Compound & Space group & Case & Theory & Remark & Atomic volume [Å^3/atom] & expt. \\
\hline
monoclinic PbSnTl$_{2}$S$_{3}$ & No. 8 & - & PBEsol & - & 26.4 & - \\
rhombohedral Sr$_{3}$N$_{2}$ & No. 167 & - & optB88-vdW & - & 23.0 & - \\
AgIn2BiS2 & I-4m2 & - & PBEsol & - & 28.1 & - \\
tetragonal CdTe & No. 136 & - & PET-MAD-S 1.6 (machine-learned potential) & - & 37.0 & CdTe (F-43m): volume = 34.01 Å³/atom (diffraction) \\
monoclinic Sn$_{2}$AgCuN$_{2}$O$_{2}$ & No. 6 & - & MACE-MPA-0 (machine-learned potential) & - & 18.0 & - \\
rhombohedral Hf$_{2}$CS & No. 160 & - & PET-OMat-S (machine-learned potential) & - & 14.9 & - \\
hexagonal GaFe$_{3}$Si$_{2}$ & No. 191 & (0001) plane strained biaxially by +1.6% & r2SCAN & - & 13.8 & - \\
triclinic Mo$_{5}$Ti & No. 2 & - & PET-MAD-S 1.6 (machine-learned potential) & - & 15.7 & - \\
rhombohedral VSr$_{3}$PO$_{8}$ & No. 160 & external pressure of 5 GPa & PBEsol & - & 12.6 & - \\
rhombohedral YRbSe$_{2}$ & No. 166 & - & r2SCAN & - & 30.7 & - \\
Si3GeSn2 & Imm2 & - & PBEsol & - & 24.9 & - \\
orthorhombic TlNaSeTe & No. 24 & - & PBEsol & - & 34.9 & - \\
orthorhombic Si$_{7}$C & No. 25 & -2.4% uniaxial strain parallel to [100] & PET-MAD-S 1.6 (machine-learned potential) & - & 17.0 & - \\
monoclinic TiCd$_{2}$O$_{4}$ & No. 12 & - & MACE-MPA-0+D3(BJ) (machine-learned potential) & - & 12.1 & - \\
orthorhombic ordered Sn$_{0.25}$Si$_{0.75}$ & No. 63 & - & WC & - & 23.2 & - \\
rhombohedral Y$_{2}$AsTe & No. 166 & - & LDA & - & 25.3 & - \\
cubic BAs & - & +3% uniaxial strain parallel to [001] & r2SCAN & - & 14.0 & unstrained BAs (F-43m): volume = 13.63 Å³/atom (diffraction) \\
rhombohedral SnPbTe$_{2}$ & No. 160 & -1.2% uniaxial strain parallel to [1$\bar{1}$00] & PBEsol & - & 32.8 & - \\
monoclinic ordered K$_{0.5}$Na$_{0.5}$TlCl$_{2}$ & No. 10 & - & r2SCAN & - & 29.9 & - \\
AlB2-type ScB$_{2}$ & - & - & PBEsol & - & 9.8 & volume = 10.08 Å³/atom (diffraction) \\
rhombohedral ordered SnS$_{1.75}$Se$_{0.25}$ & No. 160 & external pressure of 1.5 GPa & r2SCAN & - & 23.4 & - \\
B1 InSe & - & (001) plane strained biaxially by +0.75% & vdW-DF3-opt2 & doubtful: the k-mesh, or the interpolation on it, may be too coarse & 25.4 & - \\
AuAg4 & I4/m & at 5 GPa & r2SCAN+SOC & - & 16.6 & - \\
monoclinic Nb$_{3}$Ge$_{5}$As & No. 5 & - & HSE06 & - & 16.0 & - \\